{"formula": "cubic Cd1 Cs2 F6 Na1", "sg": "Fm-3m", "case": "+1.2% isotropic strain within the (001) plane", "xc": "MS1", "average volume per atom [A^3/atom]": 18.7}
{"formula": "Rb3AuBr2", "sg": "Immm", "xc": "PET-OMAD-S (machine-learned potential)", "average volume per atom [A^3/atom]": 40.4}
{"formula": "MgPd3Co2", "sg": "P-3m1", "xc": "PET-OMat-S (machine-learned potential)", "remark": "doubtful: the cell is unstable against strain in DFT", "second-order elastic constant C11 [GPa]": 201.1, "second-order elastic constant C12 [GPa]": 119.0, "second-order elastic constant C13 [GPa]": 72.65, "second-order elastic constant C33 [GPa]": 238.6, "second-order elastic constant C44 [GPa]": 11.06}
{"formula": "stannite Cu2CdSiTe4", "sg": "I-42m", "case": "+1.5% biaxial strain in the (001) plane", "xc": "B3LYP+SOC", "average volume per atom [A^3/atom]": 30.3}
{"formula": "orthorhombic Ca1 F6 Pb2", "sg": "Immm", "case": "lattice fixed to that of SrPb2F6", "xc": "HSE06+BSE", "binding energy E_bind of the lowest momentum-direct exciton [eV]": 0.938, "excitation energy of the lowest-lying bright excitonic state [eV]": 5.139, "refractive index at 589 nm including excitonic effects": 1.873}
{"formula": "tetragonal B2 Mg1 Se4", "sg": "I4/m", "xc": "r2SCAN+D3(BJ)-ATM", "remark": "doubtful: it includes the strain energy of another functional's geometry", "formation enthalpy [eV atom⁻¹]": -0.45}
{"formula": "tetragonal ordered AlP0.25As0.75", "sg": "P-4m2", "case": "+1% isotropic strain within the (001) plane", "xc": "PBE0", "calculated band gap [eV]": 2.81}
{"formula": "rhombohedral Au3 Ca2 Si1", "sg": "R-3m", "xc": "PET-MAD-S 1.6 (machine-learned potential)", "Hill shear modulus [GPa]": 31.28, "VRH-averaged elastic modulus E [GPa]": 82.49, "second-order elastic constant C11 [GPa]": 132.1, "second-order elastic constant C12 [GPa]": 64.64, "second-order elastic constant C13 [GPa]": 45.50, "second-order elastic constant C33 [GPa]": 113.0}
{"formula": "CuAu-ordered GaAlAs2", "sg": "P-4m2", "xc": "PBEsol on HSE06 bands + spin-orbit coupling", "isotropic average of the electron mobility at room temperature [cm²/Vs]": 1378, "μ_e in the basal plane at room temperature [cm²/Vs]": 1325, "electron mobility μ_e in the c direction at room temperature [cm²/Vs]": 1483, "directionally averaged hole mobility at room temperature [cm²/Vs]": 227.4, "hole mobility in the ab plane at room temperature [cm²/Vs]": 226.1, "μ_h along c at room temperature [cm²/Vs]": 230.2}
{"formula": "Ba3Lu2O6", "sg": "I4/mmm", "xc": "MACE-MPA-0 (machine-learned potential)", "Hill shear modulus [GPa]": 31.03, "VRH-averaged elastic modulus E [GPa]": 83.11, "second-order elastic constant C11 [GPa]": 125.6, "second-order elastic constant C12 [GPa]": 105.5, "second-order elastic constant C13 [GPa]": 50.08, "second-order elastic constant C33 [GPa]": 123.7}
{"formula": "cubic Cu1 In1 Sn1", "sg": "F-43m", "xc": "PBEsol", "second-order elastic constant C44 [GPa]": 22.73, "VRH Poisson's ratio": 0.345, "polycrystalline longitudinal elastic wave velocity v_l [km/s]": 3.703, "isotropic aggregate V_S [km/s]": 1.803, "Debye temperature from elastic constants [K]": 218.6}
{"formula": "Ti4NiZn", "sg": "P4/mmm", "xc": "PBEsol", "second-order elastic constant C33 [GPa]": 151.2, "second-order elastic constant C44 [GPa]": 88.18, "direction-averaged Drude plasma frequency [eV]": 3.292, "Drude plasma frequency for light polarized in the basal plane [eV]": 3.626, "Drude plasma energy ħω_p along the c axis [eV]": 2.494, "directionally averaged resistivity–mean free path product [10⁻¹⁶ Ω m²]": 13.84}
{"formula": "orthorhombic B4 In2 N3 P3", "sg": "C222", "xc": "r2SCAN", "average volume per atom [A^3/atom]": 11.8}
{"formula": "rhombohedral F6 Hg1 Si1", "sg": "R-3", "xc": "r2SCAN", "m_e* [m_e]": 0.68}
{"formula": "Ni4InAl3", "sg": "P4/mmm", "xc": "HISS", "DOS near E_F (about ±0.2 eV) [states/eV per atom]": 0.259}
{"formula": "trigonal Bi1 K3 O9 Ta2", "sg": "P-3m1", "xc": "PBEsol", "lowest zone-centre optic mode frequency (negative when imaginary) [cm^-1]": 130.3, "mean electronic dielectric constant ε_∞": 5.534, "direction-averaged n(0)": 2.352}
{"formula": "trigonal C4 Hf1 Si2 W1", "sg": "P3m1", "xc": "r2SCAN", "average volume per atom [A^3/atom]": 12.3}
{"formula": "orthorhombic Cd1 Cu4 O6 Sr1", "sg": "Pmm2", "case": "(001)-plane biaxial strain: +3.6%, cell clamped out of plane", "xc": "MACE-MPA-0 (machine-learned potential)", "elastic strain energy [meV/atom]": 27.60, "mean biaxial stress (tension positive) [GPa]": 8.909}
{"formula": "trigonal C6 Si5 Sn1", "sg": "P3m1", "xc": "MVS", "directional harmonic mean hole mass ⟨1/m_h*⟩⁻¹ [m_e]": 0.617}
{"formula": "hcp Ti", "case": "-1% uniaxial strain parallel to [11-20]", "xc": "AM05", "remark": "without LO-TO splitting", "highest-frequency Γ mode without LO–TO splitting [cm^-1]": 192}
{"formula": "Al2Ga2TeSSe4", "sg": "Pm", "xc": "LDA", "remark": "doubtful", "directional harmonic mean hole mass ⟨1/m_h*⟩⁻¹ [m_e]": 0.551}
{"formula": "tetragonal Ru1 Si2", "sg": "I4/mcm", "xc": "OFR2", "average volume per atom [A^3/atom]": 14.0}
{"formula": "tetragonal Al4 Pb1", "sg": "I4/m", "xc": "PBEsol", "formation enthalpy [eV atom⁻¹]": 0.21}
{"formula": "orthorhombic ordered In0.2Al0.8N", "sg": "Imm2", "xc": "HSEsol", "calculated E_g (direct) [eV]": 3.397, "experimental value": "In0.2Al0.8N (alloy, P63mc): band gap = 4.44 eV (film, in the basal plane, 300 K, spectroscopic ellipsometry)"}
{"formula": "monoclinic Al1 As1 Ga2 In1 N3", "sg": "Cm", "xc": "HSE06", "volumetric mass density [g cm⁻³]": 5.733, "mean nearest-neighbor separation [angstrom]": 2.017, "a [angstrom]": 6.961, "lattice parameter b [angstrom]": 6.980, "lattice constant c [angstrom]": 5.789, "∠(a, c) of the conventional cell [deg]": 124.9}
{"formula": "tetragonal Au1 In3 P2 Se2", "sg": "P-4m2", "xc": "PBEsol", "formation enthalpy [eV atom⁻¹]": -0.22}
{"formula": "Li2NaTaS4", "sg": "P-42m", "case": "+4.5% biaxial strain in the (001) plane", "xc": "PBEsol", "lowest zone-centre optic mode frequency (negative when imaginary) [cm^-1]": 63.74, "mean electronic dielectric constant ε_∞": 2.612, "direction-averaged n(0)": 1.616, "extraordinary minus ordinary refractive index": -0.081}
{"formula": "half-Heusler TaCoSn", "sg": "F-43m", "xc": "PBEsol", "remark": "without LO-TO splitting", "highest-frequency Γ mode without LO–TO splitting [cm^-1]": 263}
{"formula": "BaMgAsH", "sg": "P3m1", "xc": "WC", "calculated band gap [eV]": 1.40}
{"formula": "Zn3MoN4", "sg": "Pmn21", "case": "-3% biaxial strain in the (001) plane, other dimensions held", "xc": "vdW-DF-cx", "elastic strain energy [meV/atom]": 25.86, "mean biaxial stress (tension positive) [GPa]": -12.06}
{"formula": "tetragonal Hg3 Li1 Pd2 Y6", "sg": "I4mm", "xc": "MACE-MPA-0 (machine-learned potential)", "average volume per atom [A^3/atom]": 24.3}
{"formula": "orthorhombic Al3 Cu1 Ru2", "sg": "Amm2", "xc": "BEEF-vdW", "average volume per atom [A^3/atom]": 13.9}